DFT results

- LuNi2O4 (lutetium nickel oxide) (I41/a, no. 88): DFT-r2SCAN theoretical density 8.33 g cm⁻³, energy above the convex hull of competing phases 15 meV/atom, cohesive energy 5.67 eV per atom, N(EF) 0.11 per eV per atom
- Mn2FeO6 (manganese iron oxide) (P2, no. 3): r²SCAN+U mean atomic volume 10.0 Å³/atom
- YbPd2 intermetallic (Fd-3m, no. 227): DFT-r2SCAN mean atomic volume 18.5 Å³/atom
- MgBe2N2 (magnesium beryllium nitride) (I4/mcm, no. 140): DFT-HSE06 computed bandgap 3.27 eV
- LiCuNi2O6 (lithium copper nickel oxide) (R3, no. 146): r²SCAN+rVV10 magnetization M 0.20 μ_B/atom
- LiBaAsP6 (P-1): DFT-r2SCAN mean atomic volume 24.7 Å³/atom
- SrZn2SbAs (P3m1, no. 156): DFT-r2SCAN mean atomic volume 24.8 Å³/atom
- KCuF5 (P4/nmm): DFT-r2SCAN theoretical density 2.70 g cm⁻³, energy above the convex hull of competing phases 93 meV/atom, cohesive energy 3.11 eV per atom
- Li8O(BO3)2 (P-1, no. 2): DFT-r2SCAN mean atomic volume 8.6 Å³/atom
- monoclinic TlGaSe2 (C2/c): DFT-r2SCAN mean atomic volume 28.6 Å³/atom [measured: volume = 28.00 Å³/atom (diffraction)]
- Cs2SmSc2SbO8 (P-1, no. 2): DFT-r2SCAN mean atomic volume 18.7 Å³/atom
- Li2YBiI6 (lithium yttrium bismuth iodide) (P21/m, no. 11): r²SCAN+D4 formation energy -1.21 eV per atom
- Rb2Be2O3 (rubidium beryllium oxide) (Cmce, no. 64): r²SCAN+rVV10 bulk modulus 52 GPa
- Tl4PbTe3 (thallium lead telluride) (I4/mcm, no. 140): r²SCAN+rVV10 formation energy -0.39 eV per atom
- Sc3NiCuSi (scandium nickel copper silicide) (Cmcm, no. 63): DFT-r2SCAN theoretical density 4.53 g cm⁻³, energy above the convex hull of competing phases 53 meV/atom, cohesive energy 4.75 eV per atom, N(EF) 0.64 per eV per atom
- ordered CdTe0.5Se0.5 (R3m, no. 160): rev-vdW-DF2 magnetization M 0.00 μ_B/atom